MgZnSi2O6 (No. 146), gallium incorporated on the zinc sublattice (GaZn), substitution level 1/4 by SevenNet-0+D3(BJ) (machine-learned potential) → substitution energy 0.7 eV
Co5Cu (Cm) by PBE → average nearest-neighbor distance around Co (CN = 12) 2.495 angstrom
ZrTe2, sheet by HSE06 (remark: doubtful: the k-points may have missed a band edge, or a crossing of bands) → E_vac − E_VBM 5.0 eV
ilmenite-type MgGeO3 (No. 148), (0001) surface plane, 18.6 Å thick film by r2SCAN → theoretical Eg 4.6 eV; vs expt.: bulk MgGeO3 (Pbca): optical gap = 5.68 eV (polycrystal, 295 K, diffuse reflectance)
intermetallic TaNbAl6 (No. 12), (010) surface plane, 9.6 Å thick film by r2SCAN → mean density of states in a window of roughly ±0.2 eV centred on EF 0.394 states/eV per atom
MoSeTe, 2D form by r2SCAN (remark: doubtful) → electron affinity (EA) 3.9 eV
intermetallic Hf5Co4Ni (No. 123), scandium incorporated on the hafnium sublattice (ScHf) (site 3 of 3), 20% Sc doping by MS2 → spin polarization near EF 36.64 %
zinc tin oxide (ZnSn2O5) (No. 63), (001) surface plane, 10.3 Å thick film by PBE → electron affinity (EA) 5.8 eV
tin platinum sulfide (SnPtS4) (No. 10), 2D form, 1 layer thick by PBE+D3(BJ) → E_vac − E_VBM 6.1 eV
tungsten molybdenum silicide (W3MoSi8) (No. 10), neutral tungsten vacancy (VW) (site 2 of 2), 24 atoms/cell by AM05 → mean density of states in a window of roughly ±0.4 eV centred on EF 0.108 states/eV per atom
WTaSeTe3 (No. 156) by LDA (remark: doubtful) → mean density of states in a window of roughly ±0.4 eV centred on EF 0.458 states/eV per atom
SnO2, (100) film, about 11 Å thick, with Se for the outermost O by HSE06 → theoretical Eg 0.0 eV
Hf3ZrCN3 (No. 160), (11-20) surface plane, 6.5 Å thick film by r2SCAN (remark: doubtful: it includes the strain energy of another functional's geometry) → surface energy γ 3.1 J/m2
AlNO4 (No. 4), (001) surface plane, 7.9 Å thick film by PW91 (remark: doubtful: it includes the strain energy of another functional's geometry) → surface energy γ -1.2 J/m2
gallium aluminum nitride (Ga3Al5N8) (No. 8), zinc incorporated on the gallium sublattice (ZnGa) (site 1 of 3), substitution level 1/6 by PET-MAD-S 1.6 (machine-learned potential) → substitution energy 2.2 eV
intermetallic PtAu5 (No. 12), (100) surface plane, 21.2 Å thick film by PBE → E_vac − EF 5.2 eV